Simulation summary

crystal  space group  case  functional  remark  calculated minimum direct energy gap [eV]  experimental value
SiO2 (silica)  P6222  +1% uniaxial deformation along [1-100]  GLLB-SC  -  9.977  unstrained SiO2 (P42/mnm): optical gap = 8.75 eV (single crystal, 290 K, optical absorption threshold)
Al2TeSe  -  2D slab  DFT (r2SCAN)  -  2.495  -
anti-Ruddlesden-Popper Sr4Sb2O  I4/mmm  +6.75% [100]/[001] shear strain  HSE06@PBE  -  1.741  -
Ga4Al4As7Sb  Pm  -3% uniaxial strain along [001]  PBE+D4  -  0.495  -
anatase (titanium dioxide)  -  -  DFT-PBEsol  -  2.414  smallest direct gap = 3.5 eV (anatase)
GeSi4C5  I-4m2  (001)-plane biaxial strain: +0.8%  GFN1-xTB (tight binding)  -  2.271  -
SrZrO3 (strontium zirconate)  Imma  -  HSE06@PBE  -  5.657  -
MoWSe4  P-6m2  -  PBE+D3(BJ)  -  1.330  MoWSe4 (alloy, P63/mmc): smallest direct gap = 1.6 eV (80 K, reflectance)
ScTaO4  P-4m2  -  SCAN  -  3.339  -
YScAlN3  P2/c  -  hybrid DFT (HSE06)  -  1.423  -
PtTe2  -  sheet  WC  -  1.053  -
AuSe2NbO7  Cmcm  on the lattice of AgSe2NbO7  vdW-DF-cx  -  0.575  -
cubic cesium tin bromide  Pm-3m  -  TASK  -  1.295  -
Hf2TiSiO8  I-4m2  +2.4% shear strain between [110] and [001]  hybrid DFT (HSE06)  -  5.545  -
InS (indium monosulfide)  R3m  keeping the InSe lattice  HSE06@PBE  -  0.844  unstrained InS (β, orthorhombic): smallest direct gap = 2.58 eV
CdSe (cadmium selenide)  -  2D slab  hybrid DFT (HSE06)  -  2.186  -
PbSnCl4  -  2D slab, keeping the PbSnBr4 lattice  DFT-PBE  -  2.847  -
PbSi4C7  P-6  at 1 GPa  HSE06@PBE  -  0.772  -
GaNbC2  P63mc  keeping the GaVC2 lattice  DFT-PBEsol  doubtful: the gap is so narrow that the bands may be crossed or inverted  0.424  -
Na2HPO4 (disodium hydrogen phosphate)  P21  -1% uniaxial deformation along [010]  DFT (LDA)  -  4.923  -
SnSe2 (tin diselenide)  -  2D slab, biaxial in-plane strain ε = -1.2%  DFT-PBEsol  -  1.047  -
InGa3N4  P3m1  -2.4% uniaxial deformation along [0001]  HSE06@PBE  -  1.610  InGa3N4 (alloy, P63mc): band gap = 2.55 eV (film, 105 nm, 295 K, optical transmission)
Ge2SSe  -  2D slab  HSE06@PBE  -  1.891  -
Ta3VO10  Pm  P = 8 GPa  DFT-PBE  -  1.040  -
Ga2CS  P3m1  +3.6% equibiaxial strain in (10-10), other strain components zero  HSE06@PBE  -  1.707  -
cubic perovskite strontium titanate  -  +4.5% equibiaxial strain in (001), other strain components zero  r²SCAN+D3(BJ)  -  2.430  unstrained SrTiO3 (Pm-3m): smallest direct gap = 3.85 eV (spectroscopic ellipsometry at room temperature)
MgI2 (magnesium iodide)  R-3m  -  HSE06@PBE  -  4.617  -
Si2CN4  Aea2  (001)-plane biaxial strain: +2.4%  HSE06@PBE  -  5.773  -
Pb3Ge2Se5  R-3m  at 1 GPa  DFT-PBE  -  0.191  Pb0.6Ge0.4Se (alloy, Fm-3m) at ambient pressure: band gap = 0.4 eV (295 K, optical absorption edge)
Rb2FBr  P4/mbm  -  DFT (r2SCAN)  -  4.397  -
NaLiH2  P4/mmm  (001)-plane biaxial strain: +1%  DFT (r2SCAN)  -  4.552  -
Sc3AlN4  Pm  on the lattice of In3AlN4  HSE03  -  3.975  -